DFT results

Experimentally, GeSe (orthorhombic layered, Pnma) has an ionisation energy of 5.48 eV (XPS). At the DFT (PBE) level, a 2D sheet of orthorhombic GeSe (2-layer slab) shows a VBM depth below vacuum of 4.5 eV.

At the PBE+D3(BJ) level, a 2D sheet of InSe (No. 160) (3-layer slab) shows a VBM depth below vacuum of 5.5 eV.

At the HSE06@PBE level, a 2D sheet of Si₃H (outermost H replaced by Cl) shows a VBM depth below vacuum of 5.9 eV.

According to hybrid DFT (HSE06), the (112̄0) face of 3R-LaCuO₂ (7.7 Å thick) has a VBM depth below vacuum of 4.8 eV.

According to HSE06@PBE, the (100) surface of HfO2 (P42/nmc) (10.7 Å film) has a VBM depth below vacuum of 6.9 eV.

At the hybrid DFT (HSE06) level, the (110) face of chalcopyrite CuGaSe₂ (8.0 Å thick) shows a VBM depth below vacuum of 5.9 eV.

According to DFT (PBE), a sheet of WMoSe4 (Pmma) (3 layers) has a VBM depth below vacuum of 4.9 eV.

At the DFT (PBE) level, a 2D sheet of MnTiI₆ (No. 146) (2-layer slab) shows a VBM depth below vacuum of 5.6 eV.

At the DFT (PBEsol) level, the (112̄0) face of GaAlNAs (No. 160) (3.5 Å thick) shows a VBM depth below vacuum of 5.5 eV.

According to DFT (PBE), the (010) face of ordered In₀.₅Ga₀.₂₅Al₀.₂₅As (No. 8) (6.3 Å thick) has a VBM depth below vacuum of 5.1 eV.

At the DFT-LDA level, the (101̄0) face of hexagonal InGaO₃ (11.4 Å thick) shows a VBM depth below vacuum of 6.3 eV.

At the SCAN level, a 2D sheet of MoTeSe (remark: doubtful) shows a VBM depth below vacuum of 5.3 eV.

At the HSE06@PBE level, the (110) face of cubic AlP (7.7 Å thick) shows a VBM depth below vacuum of 6.3 eV.

At the DFT (PBEsol) level, the (001) face of ZnSnO₃ (No. 12) (11.8 Å thick) shows a VBM depth below vacuum of 7.8 eV.

According to hybrid DFT (HSE06), the (112̄0) face of In₃P₂Sb (No. 156) (8.6 Å thick) has a VBM depth below vacuum of 5.3 eV.

At the DFT (PBEsol) level, the (010) face of Na₅LiC₆ (No. 44) (18.2 Å thick) shows a VBM depth below vacuum of 4.7 eV.

At the HSE06@PBE level, the (112̄0) face of wurtzite MgTe (No. 186) (11.5 Å thick) shows a VBM depth below vacuum of 6.3 eV.

According to DFT (PBEsol), the (0001) face of β-Ge₃N₄ (No. 176) (7.7 Å thick) has a VBM depth below vacuum of 6.0 eV.

When Sb2Se3 (orthorhombic, Pbnm setting, Pnma) is measured, the ionisation energy is 5.13 eV ((100) face, XPS valence band edge and secondary electron cut-off). According to optB88-vdW, a 2D sheet of antimonselite (Sb₂Se₃) (2-layer slab) has a VBM depth below vacuum of 5.3 eV.

At the HSE06@PBE level, the (010) surface of CaMgC4 (Cm) (5.5 Å film) shows a VBM depth below vacuum of 6.6 eV.

At the DFT-LDA level, a 2D sheet of CdCl₂ (No. 166) (1L) shows a VBM depth below vacuum of 8.2 eV.

At the DFT (PBEsol) level, the (010) face of ordered Sn₀.₂₅Si₀.₇₅ (No. 42) (H-terminated 4.8 Å slab) shows a VBM depth below vacuum of 5.0 eV.

At the MS2 level, the (110) surface of tetragonal SiS2 (I-42d) (13.3 Å film) shows a VBM depth below vacuum of 7.0 eV.

According to DFT (PBEsol), the (112̄0) face of BAlNP (No. 160) (9.5 Å thick) has a VBM depth below vacuum of 5.0 eV.